First-principles data

formula	symmetry	system	theory	remark	result	experiment
ordered GaP₀.₂₅As₀.₇₅	I-42m, no. 121	(001)-plane biaxial strain: -4.5%	HSE06@PBE	-	theoretical band gap 1.4 eV	GaP0.25As0.75 (alloy, F-43m): band gap 1.72 eV (film, photoluminescence)
Cs2ZnF4	I4/mmm	at 2 GPa	MACE-MPA-0 (machine-learned potential)	-	volume 19 Å³ per atom	-
Pb2SSe	-	sheet, -1.5% biaxial strain in its plane	WC	doubtful	ionization potential 4.2 eV	-
GeTiCSn	P3m1	-	PET-OMAD-S (machine-learned potential)	without LO-TO splitting	top optical phonon 687 cm⁻¹	-
FeNbO₆Pb₂	Fm-3m, no. 225	spin-polarized, FM	rSCAN	-	net moment 0.5 μB per atom	-
In2CS	R-3m	-	PET-MAD-S 1.6 (machine-learned potential)	without LO-TO splitting	top optical phonon 413 cm⁻¹	-
NbO₈V₃	Cmmm, no. 65	-	DFT (PBE)	-	density of states within about 0.4 eV of the Fermi level 0.433 states/eV per atom; spin polarisation near the Fermi level 87.75 %; largest spin moment on one atom 1.045 μB	-
NiSi₂	Fm-3m, no. 225	uniaxial [001] strain of -3%	GFN1-xTB (tight binding)	-	volume 15 Å³ per atom	unstrained NiSi2 (Fm-3m): volume 13.17 Å³/atom (diffraction)
CeRu₂Si₂	I4/mmm, no. 139	-	DFT (PBEsol)	without LO-TO splitting	top optical phonon 396 cm⁻¹	-
CsF₂ITl	Imm2, no. 44	-	DFT (PBE)	-	theoretical smallest direct gap 2.070 eV	-
WC-type MoP	-	external pressure of 10 GPa	DFT (PBEsol)	-	theoretical band gap 0.0 eV	MoP (P-6m2) at ambient pressure: band gap 0 eV (a metal, no gap)
LaO₃V	Pm-3m, no. 221	-	DFT (PBEsol)	not the ground state	density 6.970 g/cm³; mean distance to the nearest neighbour 2.080 Å; lattice constant a 3.841 Å; mean distance from the La site to its 12 nearest neighbours 2.716 Å	a = 3.91 Å (diffraction)